First-principles data

MgZnO2 (space group R-3m) by r²SCAN -> volume 9.5 Å³/atom
In3 Ni2 (space group P-3m1, #164) by PET-MAD-S 1.6 (machine-learned potential) -> volume 17.5 Å³/atom; vs lab value: volume = 17.65 Å³/atom (diffraction)
Al1 Hf2 N3 (space group Immm, #71), under 12 GPa pressure by GGA-PBE -> volume 10.4 Å³/atom
Al1 Ga5 N6 (space group Cm, #8), under 5 GPa pressure by BLYP+D3(BJ) -> volume 11.2 Å³/atom
Li2NbBiO6 (space group R3) by MACE-MPA-0 (machine-learned potential) -> volume 12.4 Å³/atom
Bi3 Sb1 Te6 (space group R3m, #160), biaxially strained by -0.5% in the (0001) plane by PET-MAD-S 1.6+D3(BJ) (machine-learned potential) -> volume 34.3 Å³/atom
Cl3 La1 (space group Fm-3m, #225) by r²SCAN -> volume 22.4 Å³/atom
Cu2O (space group Pn-3m), +0.8% biaxial strain in the (001) plane by rigid-ion Morse (force field) -> volume 13.0 Å³/atom; vs lab value: unstrained Cu2O (Pn-3m): volume = 12.96 Å³/atom (diffraction)
Ga2PAs (space group Cm), -3% biaxial strain in the (100) plane by r²SCAN -> volume 20.5 Å³/atom
Al2 B1 N3 (space group P6_3mc, #186) by GGA-PBEsol -> volume 9.0 Å³/atom
YZnPb (space group Imma) by PET-OMat-S (machine-learned potential) -> volume 24.5 Å³/atom
Al6 C3 N2 (space group R-3m, #166) by MACE-MPA-0 (machine-learned potential) -> volume 11.5 Å³/atom; vs lab value: volume = 11.08 Å³/atom (diffraction)
As1 Sb3 Se3 (space group R3m, #160) by GGA-PBEsol -> volume 29.2 Å³/atom
cubic CsPbBr3 (space group Pm-3m), +1.5% biaxial strain in the (001) plane by GGA-PBE -> volume 44.4 Å³/atom; vs lab value: unstrained CsPbBr3 (Pm-3m): volume = 40.45 Å³/atom (diffraction)
Mg6 S7 Zn1 (space group R-3m, #166) by GGA-PBEsol -> volume 17.1 Å³/atom
Mn3 Mo1 O12 Sr4 (space group P4/mmm, #123) by PBE+U -> volume 12.3 Å³/atom
Co2CuAl2 (space group R-3m) by EAM (force field) -> volume 13.3 Å³/atom
In2SiO5 (space group Pnma) by SevenNet-0 (machine-learned potential) -> volume 13.9 Å³/atom
NaCl-type NaI, under 1 GPa pressure by DFT-LDA -> volume 29.3 Å³/atom; vs lab value: NaI (Fm-3m) at ambient pressure: volume = 33.90 Å³/atom (diffraction)
Ba1 Mn1 Sb2 (space group I4/mmm, #139), under 8 GPa pressure by GGA-PBEsol -> volume 25.0 Å³/atom; vs lab value: Ba1 Mn1 Sb2 (I4/mmm) at ambient pressure: volume = 31.22 Å³/atom (diffraction)
sphalerite (ZnS) by GGA-PBE -> volume 20.2 Å³/atom; vs lab value: volume = 19.78 Å³/atom (diffraction)
Cd1 Co2 O3 (space group C2/m, #12), biaxially strained by +2% in the (001) plane by PET-OMat-S (machine-learned potential) (remark: doubtful) -> volume 11.3 Å³/atom
Al2 Pd3 (space group Fmmm, #69) by GGA-PBE (remark: doubtful: it relaxed to a cell whose proportions differ from the given one's by over 8%) -> volume 14.7 Å³/atom
Pb6 S1 Se3 Te2 (space group Pm, #6) by PET-OMat-S (machine-learned potential) -> volume 31.3 Å³/atom
GeSi2O6 (space group C222), at 3 GPa by GGA-PBEsol -> volume 14.3 Å³/atom
Au7 In1 O4 (space group C2/m, #12) by SevenNet-l3i5 (machine-learned potential) (remark: doubtful: it relaxed to a cell whose proportions differ from the given one's by over 8%) -> volume 17.5 Å³/atom
C1 Ge2 Si4 Sn1 (space group P3m1, #156), ordered P3m1 structure with 27% unlike-atom pairs by GFN1-xTB (tight binding) -> volume 20.4 Å³/atom
Ti2InN MAX phase, under 9 GPa pressure by GGA-PBEsol -> volume 13.3 Å³/atom
Mo1 Ru1 V2 (space group Fm-3m, #225), under 4.5 GPa pressure by SCAN -> volume 13.5 Å³/atom
Al1 As3 In2 (space group P3m1, #156) by GGA-PBE -> volume 27.5 Å³/atom
S4 Sn1 Zr1 (space group P-3m1, #164) by optB88-vdW -> volume 23.0 Å³/atom
Mg2Zn2S3Se (space group P1), P1 order with 50% unlike pairs by GGA-PBEsol -> volume 22.1 Å³/atom